DFT results

[SevenNet-0 (machine-learned potential)] Sn₂Zn₂Sr₃ in Immm, #71: mean atomic volume = 32 Å3/atom
[LDA] Zr₃Se₂Te₄ in P-3m1, #164, under biaxial strain of -2.25% in the (0001) plane: mean atomic volume = 26 Å3/atom
[r²SCAN] MnGe3Te4 in R-3m: mean atomic volume = 26 Å3/atom
[PET-OMat-S (machine-learned potential)] VPrOSe₂ in C2/m, #12, under biaxial strain of -0.5% in the (001) plane: mean atomic volume = 19 Å3/atom
[PET-OMat-S (machine-learned potential)] TaNbGe in P4/nmm, #129: mean atomic volume = 18 Å3/atom
[r²SCAN] Al₆C₃N₂ in R-3m, #166: mean atomic volume = 11 Å3/atom; vs expt.: volume = 11.08 Å³/atom (diffraction)
[PBEsol] TlKO in C2/m, #12, [100] axis strained uniaxially by +1.6%: mean atomic volume = 23 Å3/atom; vs expt.: unstrained TlKO (C2/m): volume = 23.41 Å³/atom (diffraction)
[HSE06+D3(BJ)] gray As in R-3m, at 1 GPa: mean atomic volume = 20 Å3/atom; vs expt.: As (R-3m) at ambient pressure: volume = 21.53 Å³/atom (diffraction)